Calculations on Co2Pt2PdNi (space group C2/m) (+0.5% biaxial strain in the (001) plane) with PBE yield an a-axis length of 8.325 Å, a unit-cell edge length b of 3.833 Å, a lattice parameter c of 5.287 Å, a mass density of 13.85 g cm⁻³, a mean nearest-neighbor separation of 2.631 Å and a shortest Pt–neighbor distance in the first coordination shell of 2.627 Å.
With PBEsol+U, we obtain for a two-dimensional (2D) nanosheet of MnBr2 (on the lattice of MnCl2) a lowest zone-centre optic mode frequency (negative when imaginary) of 90.33 cm-1.
Calculations on tetragonal Li2Cu2MoS4 (space group I-42m, #121) with PBE yield a cell volume per atom of 18.7 Å^3/atom.
Calculations on monoclinic IrPtNi2Si4 (space group Pm, #6) (+2.4% biaxial strain in the (100) plane) with LDA yield a D(E) averaged from about 0.2 eV below to about 0.2 eV above E_F of 0.340 states/eV per atom.
Calculations on tetragonal Cu2FeGeTe4 (space group I-42m, #121) (at 4 GPa) with PBE yield a net magnetic moment μ of 0.41 μB/atom.
With PBEsol, we obtain for calcite-type NaNO3 (remark: doubtful) a hole conductivity effective mass (directional harmonic mean) of 6.741 m_e.
As measured, InN (P63mc) has a volume of 15.39 Å³/atom (diffraction). With PBEsol, we obtain for wurtzite InN (space group P63mc) a cell volume per atom of 15.4 Å^3/atom.
With revTPSS, we obtain for hexagonal Ta2V3C5 (space group P-6m2, #187) (on the lattice of Ta2Nb3C5) a net magnetic moment μ of 0.29 μB/atom.
Calculations on cubic Eu3Ni2Si (space group Fd-3m, #227) with PBE+U yield a formation energy per atom of -0.08 eV atom⁻¹.
With HSE06, we obtain for Ge2SbGaSe5 (space group P3m1) a computed energy gap of 0.26 eV.
Calculations on trigonal BaMg2Bi2 (space group P-3m1, #164) (+3% biaxial strain in the (0001) plane, other dimensions held) with PET-OMAD-S+D3(BJ) (machine-learned potential) (remark: without LO-TO splitting) yield a top zone-centre optical mode of 217 cm-1.
With PBE, we obtain for Ca3MgF8 (space group Cmmm) a computed energy gap of 6.51 eV.
Calculations on rhombohedral GeBiSbSe4 (space group R3m, #160) with r²SCAN yield a D(E) averaged from about 0.2 eV below to about 0.2 eV above E_F of 0.373 states/eV per atom.
Calculations on tetragonal ordered W0.75Mo0.25O3 (space group I4mm, #107) (+1.5% biaxial strain in the (100) plane) with PBEsol (remark: doubtful) yield a hole conductivity effective mass (directional harmonic mean) of 1.829 m_e.
With WC, we obtain for monoclinic Ni3Ga4 (space group C2/m, #12) a D(E) averaged from about 0.2 eV below to about 0.2 eV above E_F of 0.471 states/eV per atom.
With r²SCAN+rVV10, we obtain for tetragonal LaYSc2O6 (space group P4/mmm, #123) an effective mass of electrons of 0.63 m_e.
Calculations on tetragonal MoSiC2 (space group P-4m2, #115) with SCAN yield a D(E) averaged from about 0.2 eV below to about 0.2 eV above E_F of 0.683 states/eV per atom and an average Fermi velocity of 3.754 10⁵ m/s.
With PBE, we obtain for tetragonal Hf2NbSiO8 (space group P-4m2, #115) (at 1.5 GPa) an a-axis length of 3.488 Å, a lattice parameter c of 10.51 Å, a mass density of 7.868 g cm⁻³, a mean nearest-neighbor separation of 1.972 Å and a mean distance d_avg of the 4 nearest atoms from the Nb site of 1.979 Å.
With PET-OMat-S (machine-learned potential), we obtain for cubic PtIrGe (space group F-43m, #216) a formation energy per atom of -0.27 eV atom⁻¹.
With PBEsol, we obtain for monoclinic W3Ag (space group P2/m, #10) (remark: doubtful: it includes the strain energy of another functional's geometry) a formation energy per atom of 0.51 eV atom⁻¹.
With LDA, we obtain for monoclinic Cd2Si2P3I3 (space group Cm, #8) a cell volume per atom of 23.8 Å^3/atom.
With r²SCAN, we obtain for monoclinic ordered TiSi0.5Ge0.5 (space group C2/m, #12) a formation energy per atom of -0.51 eV atom⁻¹.
In the lab, SiC (3-layer polytype, F-43m) shows a highest zone-centre phonon of 795 cm⁻¹ (Raman). With PBEsol, we obtain for 4H-SiC (remark: without LO-TO splitting) a top zone-centre optical mode of 910 cm-1.
Calculations on rhombohedral GaAlAsSb (space group R3m, #160) (-1% uniaxial strain along [0001]) with LDA yield a cell volume per atom of 24.8 Å^3/atom.
Calculations on SnSi3Ge4 (space group P-43m) with revTPSS yield a cell volume per atom of 23.2 Å^3/atom.
With r²SCAN, we obtain for rhombohedral Sr2OSe (space group R-3m, #166) (on the lattice of Sr2OTe) a hole conductivity effective mass (directional harmonic mean) of 0.611 m_e.
Measurements on FePt (tetraferroplatinum, tetragonal, P4/mmm) find a density of 15.16 g/cm³. Calculations on rhombohedral FePt (space group R-3m, #166) with PBEsol yield a mass density of 15.44 g cm⁻³, a mean nearest-neighbor separation of 2.659 Å, an a-axis length of 2.686 Å, a lattice parameter c of 12.96 Å and a mean distance d_avg of the 12 nearest atoms from the Pt site of 2.673 Å.
Calculations on rhombohedral ScInO3 (space group R32, #155) with PBE yield an effective mass of electrons of 0.35 m_e.
With MACE-MPA-0 (machine-learned potential), we obtain for tetragonal NaLaSn2O6 (space group I-42m, #121) (+2% biaxial strain in the (110) plane) a cell volume per atom of 13.6 Å^3/atom.
Calculations on a sheet of MoSSe (-1.5% biaxial strain in its plane) with Stillinger-Weber (force field) (remark: without LO-TO splitting) yield a top zone-centre optical mode of 480 cm-1.
As measured, SrAu5 (P6/mmm) has a = 5.627, c = 4.616 Å (diffraction). With PBEsol, we obtain for hexagonal SrAu5 (space group P6/mmm, #191) a mass density of 14.37 g cm⁻³, a mean nearest-neighbor separation of 2.870 Å, an a-axis length of 5.596 Å, a lattice parameter c of 4.569 Å and an average first-shell bond length around the Au site of 2.798 Å.
As measured, MgO (phase not stated) has a band gap of 7.8 eV (bulk value, approximate). Calculations on wurtzite MgO with PBE0@PBE yield a computed energy gap of 5.87 eV.